Computed values

- SrMoPO$_2$ (space group P4/mmm), at a pressure of 4 GPa: DFT (r2SCAN) volume 15 Å³/atom
- Ti$_3$Te$_4$ (space group R-3): DFT (PBEsol) volume 27 Å³/atom
- Rh2Pd3 (space group R-3m), at 4 GPa: BEEF-vdW volume 15 Å³/atom
- Pb$_7$S$_5$Se$_2$ (space group C2/m), (001)-plane biaxial strain: -1.5%: hybrid DFT (HSE06) volume 27 Å³/atom
- PbGe$_3$Te$_4$ (space group R-3m): MACE-MPA-0 (machine-learned potential) volume 29 Å³/atom
- L12 VCo$_3$, (111)-plane biaxial strain: +2%: DFT (LDA) volume 10 Å³/atom; vs measured: unstrained VCo3 (P6/mmm): volume = 11.21 Å³/atom (diffraction)
- RbZn$_4$As$_3$ (space group P4/mmm), (001)-plane biaxial strain: -0.5%: MACE-MPA-0 (machine-learned potential) volume 23 Å³/atom; vs measured: unstrained RbZn4As3 (P4/mmm): volume = 22.52 Å³/atom (200 K, diffraction)
- CuBiO$_2$ (space group P2$_1$/m): PET-OMAD-S (machine-learned potential) volume 16 Å³/atom
- In$_3$Al$_2$BP$_6$ (space group P3m1): DFT (r2SCAN) volume 22 Å³/atom
- RbCrSe$_2$O$_8$ (space group P-3), all spins aligned parallel: DFT (PBEsol) volume 15 Å³/atom
- PtPd$_3$Ni$_4$ (space group I4/mmm), (001)-plane biaxial strain: -3%: EAM (force field) volume 13 Å³/atom
- Ta5Mn4Co (space group P4/mmm), at 16 GPa: DFT (PBEsol) volume 13 Å³/atom
- Zr2MnIr2CuAl2 (space group P-4m2): DFT (r2SCAN) volume 15 Å³/atom
- Na$_2$Ba$_2$UO$_2$S$_4$ (space group P-1), (001)-plane biaxial strain: +1.5%: DFT (r2SCAN) volume 24 Å³/atom; vs measured: unstrained Na2Ba2UO2S4 (P-1): volume = 22.92 Å³/atom (100 K, diffraction)
- La$_2$CdZnP$_2$O$_2$ (space group P-4m2): hybrid DFT (HSE06) volume 19 Å³/atom
- UCoAl (space group P-62m), (0001)-plane biaxial strain: +0.75%: DFT (PBEsol) volume 16 Å³/atom